DFT results

ordered K₀.₅Na₀.₅NbO₃ [Pm], -0.75% biaxial strain in the (001) plane by DFT (r2SCAN) -> softest optical mode frequency at q = 0 (negative if unstable) 88.97 cm-1, average electronic part of the relative permittivity 4.782, static refractive index n(0) averaged over directions 2.187 [expt.: K0.5Na0.5NbO3 (alloy, Amm2): refractive index 2.247 (film, at 670 nm, in the basal plane, 298 K, waveguide refractometry); unstrained K0.5Na0.5NbO3 (alloy, Amm2): electronic permittivity 4.8 (99% dense, 295 K, oscillator fit to infrared reflectivity and THz spectra)]